compound & symmetry & system & theory & remark & computed E$_{gap}$ [eV] & experiment \\
\hline
In3GaAs4 & P3m1 & (11-20) surface, 6.3 Å film & HSE06 & - & 1.61 & bulk In0.75Ga0.25As (alloy, F-43m): band gap 0.57 eV (12 K, band-to-band photoluminescence peak) \\
ScHfIr2 & - & (100) film, about 9 Å thick ({110} on the underlying cubic axes), with Rh for the outermost Ir & r²SCAN & - & 0.00 & - \\
NbCoP & Pnma & (100) surface, 9.1 Å film & r²SCAN+rVV10 & - & 0.00 & - \\
SnPt$_{3}$S$_{8}$ & P2/m, no. 10 & sheet, 2 monolayers & LDA & - & 1.24 & - \\
Mg$_{2}$AgGaSe$_{4}$ & I$\bar{4}$2m, no. 121 & (100) surface plane, film thickness 6.0 Å & HSE06 & - & 2.23 & - \\
Sc2PAs & R-3m & (11-20) surface, 9.4 Å film & HISS & - & 0.00 & - \\
W$_{3}$Si$_{4}$ & I4/mmm, no. 139 & - & v2-sregTM & - & 0.00 & - \\
MgSnF6 & R-3 & (11-20) surface, 5.3 Å film & HSE06 & doubtful: the cells may differ in a second way, such as a distortion that only some of them made, so their differences needn't come from the stated change & 7.60 & - \\